[DFT (r2SCAN)] Na2Ba4Ca3MgB6N12 [C2/m]: energy of formation = -1.2 eV/atom
[DFT (r2SCAN)] MnTi₂N₃ [#164]: volume = 10 Å³/atom
[DFT (r2SCAN)] Cs₂CuPdCl₅ (102) [#123] (remark: perhaps lowered by a distortion): surface energy = 0.2 J/m2
[DFT (r2SCAN)] Zr₄N₅ [#11]: volume = 13 Å³/atom
[DFT (r2SCAN)] CuAl₃O₆ [#146]: bulk modulus = 242 GPa
[DFT (r2SCAN)] tin monotelluride [#62]: computed band gap = 0.6 eV; vs measured: SnTe (Fm-3m): band gap 0.18 eV
[DFT (r2SCAN)] SrSi₇P₁₀ (001) [#1]: surface energy = 0.7 J/m2
[DFT (r2SCAN)] Ni4Cu7Zn [P63], (0001) surface: surface energy = 1.6 J/m2
[hybrid DFT (HSE06)] CsCdAs [#129]: computed least direct gap = 0.89 eV
[r²SCAN, from the Fermi surface] TiNiAl [#74]: mean plasma frequency = 3.78 eV
[r²SCAN+U] β-iron(III) molybdate: energy above competing phases = -12 meV/atom
[DFT (r2SCAN)] V2O5 [P-3m1]: net moment = 0.0 μB/atom
[DFT (r2SCAN)] Mn₃SnSb (110) [#12]: surface energy = 0.8 J/m2
[r²SCAN+U] Cu2O [Aem2]: computed least direct gap = 0.94 eV; vs measured: Cu2O (cuprite, Pn-3m): band gap 2.17 eV
[hybrid DFT (HSE06)] LiGdSiO4 [Pnma]: computed band gap = 6.5 eV
[DFT (r2SCAN)] AuReN₂ [#131]: energy of formation = 0.4 eV/atom
[DFT (r2SCAN)] Os₃Ge₄As₃ [#229]: density = 10.91 g/cm³, energy above competing phases = 65 meV/atom, cohesive energy = 4.94 eV/atom
[DFT (r2SCAN)] Hf₁₅TiO₉N₁₅ [#146]: density = 10.16 g/cm³, energy above competing phases = 41 meV/atom, cohesive energy = 7.44 eV/atom
[DD-RSH-CAM with spin-orbit coupling] KTh2O2Te2Cl [P4/nmm]: computed band gap = 1.2 eV
[a learned potential, on slabs that it relaxed and DFT didn't] 2H-barium manganese trioxide [#194]: mean surface energy of the equilibrium shape, from slabs that a learned potential relaxed and DFT didn't = 0.94 J/m², share of the equilibrium shape on its main form of face, from slabs that a learned potential relaxed and DFT didn't = 61 %, flatness of the equilibrium shape, from slabs that a learned potential relaxed and DFT didn't = 1, elongation of the equilibrium shape, from slabs that a learned potential relaxed and DFT didn't = 1.79, sphericity of the equilibrium shape, from slabs that a learned potential relaxed and DFT didn't = 0.89
[hybrid DFT (HSE06)] MnFeCr₁₀N₁₂ [#99]: computed band gap = 0.0 eV
[r²SCAN+rVV10] La₃Dy₃Cu₂Si₂S₁₄ [#143]: volume = 21 Å³/atom
[DFT (r2SCAN)] CaCoB₂ (101) [#62]: surface energy = 1.2 J/m2
[DFT (r2SCAN)] RaHfSe₃ [#12]: electronic permittivity by r2SCAN = 9.03
[r²SCAN+rVV10] K₂Na₄Sr₁₂O₁₅ [#139]: energy of formation = -2.5 eV/atom
[r²SCAN+rVV10] Nb₁₄C₆NTe₇Se₇ [#143]: computed band gap = 0.0 eV
[r²SCAN+rVV10] PtGe5As2 [P-1]: shear modulus = 64 GPa, Young's modulus = 157 GPa
[DFT (r2SCAN)] lanthanum orthotantalate [#15]: density = 7.69 g/cm³, energy above competing phases = -50 meV/atom, cohesive energy = 7.39 eV/atom
[DFT (r2SCAN)] Hf₃NbC₄ [#221], isolated Cu impurity: heat of solution of Cu = 2.75 eV, heat of solution of Cu at saturation = 2.75 eV, change of volume by one atom of Cu = 9.1 Å³, excess of the heat at saturation over that from the element = 0.00 eV
[r²SCAN+U] molybdic oxide (10-12) [#159]: surface energy = 0.5 J/m2
[r²SCANh] Ti₃Sn₁₂OsO₃₂ [#69]: computed band gap with spin-orbit coupling = 1.73 eV, density = 6.78 g/cm³, energy above competing phases = 24 meV/atom
[DFT (r2SCAN)] ScHf7Au8In8 [F-43m], (311) surface: surface energy = 1.7 J/m2